Formula & Space group & Method & Static k value & lab value \\
\hline
CaZr2O5 & Cmcm & HSE06 hybrid DFT & 12.3 & - \\
Mg5PtV12O36 & P-1 & r2SCAN meta-GGA & 15.6 & - \\
tetragonal Ba$_{2}$YAgO$_{3}$Te & #113 & r2SCAN meta-GGA & 18.2 & - \\
calcite-type aluminum orthoborate & #167 & HSE06 hybrid DFT & 8.2 & - \\
Cr2Zr2TiO12 & Pbcn & r2SCAN meta-GGA & 11.8 & - \\
rhombohedral Sc$_{2}$O$_{3}$ (scandium oxide) & #167 & HSE06 hybrid DFT & 17.8 & Sc2O3 (Ia-3): static permittivity 14.5 \\
monoclinic CaYMgTaO$_{6}$ & #7 & r2SCAN meta-GGA & 20.0 & - \\
BeAl2O4 & Pnma & r2SCAN meta-GGA & 8.8 & static permittivity 8.93 (chrysoberyl) \\
orthorhombic AcZrO$_{2}$N & #62 & r2SCAN meta-GGA & 112.4 & - \\
pyrochlore yttrium hafnate & - & HSE06 hybrid DFT & 38.4 & - \\
monoclinic LaSc(BO$_{3}$)$_{2}$ & #4 & r2SCAN meta-GGA & 17.0 & - \\
orthorhombic BeSiN$_{2}$ (beryllium silicon nitride) & #33 & HSE06 hybrid DFT & 8.2 & - \\
monoclinic Zr(TeO$_{3}$)$_{2}$ & #4 & r2SCAN meta-GGA & 12.1 & - \\
rhombohedral ScGa$_{3}$O$_{6}$ & #146 & PBE0 & 15.6 & - \\
orthorhombic ScGaO$_{3}$ & #62 & r2SCAN meta-GGA & 24.9 & - \\
GdTaO4 & C2/c & r2SCAN, with HSE06's ε∞ & 18.0 & - \\
Y2HfO5 & P-1 & r2SCAN meta-GGA & 17.7 & - \\
monoclinic Ca$_{2}$HfGeO$_{6}$ & #14 & HSE06 hybrid DFT & 20.9 & - \\
normal spinel magnesium aluminate & - & HSE06 hybrid DFT & 8.0 & static permittivity 8.4 (spinel, single crystal, 100 Hz to 100 kHz) \\
tetragonal Ba$_{5}$Sr$_{2}$O$_{5}$(O$_{2}$)$_{2}$ & #139 & HSEsol & 29.5 & - \\
triclinic Sr$_{2}$MoO$_{5}$ & #1 & HSE06 hybrid DFT & 9.6 & - \\
cubic Mn$_{2}$Sc$_{3}$AlO$_{8}$ & #212 & r2SCAN+U, with HSE06's ε∞ & 13.3 & - \\
cubic CoAl$_{2}$O$_{4}$ (cobalt aluminate) & #227 & r2SCAN+U+rVV10, with HSE06's ε∞ & 8.6 & static permittivity 9.34 (polycrystal, microwave dielectric measurement) \\
rhombohedral Sr$_{3}$WO$_{6}$ (tristrontium tungstate) & #148 & r2SCANh & 12.8 & - \\